Calculated properties

At the PET-OMat-S (machine-learned potential) level, hexagonal ZrTaAs2 (P-6m2) shows a bulk modulus of 133 GPa.
According to DD-r2SCANH, Cd2STe (I-42d) has a computed smallest direct gap of 1.930 eV.
At the DFT-HSE06 level, orthorhombic ordered MnFeHf0.5Zr0.5Si2 (C222) ([010], [001] shear strain component = +5.4%) shows a computed band gap of 0.00 eV.
At the DFT-r2SCAN level, monoclinic AgSbS (C2/m) (external pressure of 4.5 GPa) shows a longest distance from Sb to its first shell of neighbours of 2.489 Å and a change in volume of -11.08 %.
According to DFT-HSE06, tetragonal Pt2CuAl (I4/mmm) has a formation energy of -0.86 eV per atom.
Experiment gives Bi2Te1.5S1.5 (alloy, R-3m) a band gap of 0.2 eV (ARPES at 10-80 K). According to DFT (LDA), orthorhombic ordered Bi2Te1.5S1.5 (Pmn2_1) has a computed smallest direct gap of 0.668 eV.
According to DFT-r2SCAN, PdPt3Sn4 (Pm) has a density of 12.36 g/cm³, a mean distance to the nearest neighbour of 2.666 Å, a lattice constant a of 6.123 Å, a lattice constant b of 3.970 Å, a lattice constant c of 6.446 Å and a β of the conventional cell of 90.01 °.
According to DFT-PBEsol, tetragonal LaTaAsO (P4/nmm) (keeping the LaTaPO lattice) has a density of states within about 0.2 eV of the Fermi level of 0.445 states/eV per atom.
According to DFT-HSE06, cubic TaNi5 (F-43m) has a lowest optical phonon at the zone centre (negative if imaginary) of 114.8 cm⁻¹.
According to PET-MAD-S 1.6 (machine-learned potential), rhombohedral ZnHfF6 (R-3) has a volume of 14.4 Å³ per atom.
According to optPBE-vdW, tetragonal AgTl4AlSe8 (P-42m) has a formation energy of -0.28 eV per atom.
At the DFT-PBEsol level, hexagonal ScInS2 (P6_3/mmc) (remark: without LO-TO splitting) shows a highest zone-center phonon of 360 cm⁻¹.
At the DFT-HSE06 level, tetragonal Sr2CrO2Cl2 (I4/mmm) (remark: not the ground state) shows a hole mass (harmonic mean over directions) of 1.754 m_e and a largest spin moment on one atom of 3.220 μB.
According to AM05, rhombohedral ordered Cd0.75Hg0.25S0.25Te0.75 (R3m) (remark: doubtful: it includes the strain energy of another functional's geometry) has a formation energy of -0.35 eV per atom.
According to MS-PBEl, tetragonal ordered TaSi1.5Ge0.5C2 (I-4m2) ((110) plane strained biaxially by -4.5%) has a volume of 13.2 Å³ per atom.
According to r2SCAN+D4, orthorhombic K3AgCl4 (Cmmm) (remark: doubtful) has a hole mass (harmonic mean over directions) of 4.500 m_e.
According to vdW-DF2, tetragonal Ba2HFBr2 (P-4m2) has a bulk modulus of 35 GPa.
According to DD-r2SCANH, monoclinic K2Ga2GeO6 (C2/m) (external pressure of 9 GPa) has a computed smallest direct gap of 7.666 eV.
At the DFT-HSE06 level, Sc2IrCo (Fm-3m) shows a magnetic moment of 0.09 μB per atom.
According to Stillinger-Weber (force field), HgCd3SeTe3 (P3m1) has a bulk modulus of 45 GPa.
According to DFT-HSE06, Ti2RhPtGa2 (P-6m2) (remark: without LO-TO splitting) has a highest zone-center phonon of 307 cm⁻¹.
At the HISS level, rhombohedral RbYSTe (R3m) shows an electron effective mass of 0.50 electron masses.
At the MS-B86bl level, orthorhombic Al2NP (Pmn2_1) shows a volume of 14.9 Å³ per atom.
At the PET-OMAD-S (machine-learned potential) level, tetragonal LaSi2TaO8 (I-4m2) shows a volume of 11.8 Å³ per atom.
According to AM05, trigonal Si2CGe (P3m1) ((0001) plane strained biaxially by +2.4%) has a resistivity times mean free path, ρλ (in the basal plane) of 19.25 10⁻¹⁶ Ω m², a resistivity times mean free path, ρλ (along c) of 66.62 10⁻¹⁶ Ω m², an energy relative to the unstrained cell of 9.242 meV/atom and a mean in-plane stress, positive in tension of 4.290 GPa.
At the DFT-PBEsol level, monoclinic ordered FrCs0.5K1.5I3 (C2/m) shows an electron effective mass of 0.32 electron masses.
According to DFT-HSE06, orthorhombic WGa2 (Cmcm) (keeping the WAl2 lattice) has a density of states within about 0.2 eV of the Fermi level of 0.156 states/eV per atom.
According to HISS, tetragonal La5YIn2N2 (I4/mmm) has a lowest optical phonon at the zone centre (negative if imaginary) of 44.27 cm⁻¹.
According to DFT-HSE06, triclinic Cu2ScAlS3Se (P1) has a computed smallest direct gap of 2.808 eV and a hole mass (harmonic mean over directions) of 1.376 m_e.
At the DFT-r2SCAN level, tetragonal MnNi2CuN (P4/mmm) (remark: not the ground state) shows a volume of 10.8 Å³ per atom.
According to PBEsol+SOC, rock-salt hafnium nitride (Fm-3m) (under uniaxial strain of -2.4% in the [111] direction) has a density of states within about 0.2 eV of the Fermi level of 0.286 states/eV per atom, a mean Fermi velocity of 11.01 10⁵ m/s, an energy relative to the unstrained cell of 7.065 meV/atom and a uniaxial stress, positive in tension of -8.283 GPa.
According to DD-r2SCANH, irarsite (IrAsS) (P2_13) has a computed band gap of 2.36 eV.